Compound & Space group & Case & Method & Remark & Result & expt. \\
\hline
thortveitite-type Sc2Ge2O7 & C2/m & - & HSE06 & - & computed bandgap 6.33 eV & - \\
TaAg3Se4 & P-43m & - & r2SCAN & - & ΔHf -0.49 eV atom⁻¹ & - \\
TiNbTa2N4 & Pmm2 & in the unit cell of Ta2NbVN4 & r2SCAN & - & bulk resistivity at room temperature 30.2 μΩ-cm & - \\
AlGaCu & P4/nmm & - & TPSS & - & computed bandgap 0.00 eV & - \\
InLiCs2Cl6 & P-3m1 & +1.5% uniaxial strain parallel to [1-100] & PET-OMat-S (machine-learned potential) & - & mean atomic volume 31.3 Å^3/atom & unstrained InLiCs2Cl6 (R-3m): volume 28.02 Å³/atom (diffraction) \\
AgAuCaGe2 & I-4m2 & in the unit cell of CaAuCuGe2 & SG4 & - & density of states within about 0.2 eV of the Fermi energy 0.264 states/eV per atom & - \\
ordered CdS0.25Se0.25Te0.5 & R3m & - & PBEsol & - & incompressibility 47 GPa & - \\
CuScS2 & P-421m & - & PBEsol & without LO-TO splitting & maximum zone-center phonon frequency (no LO-TO splitting) 366 cm^-1 & - \\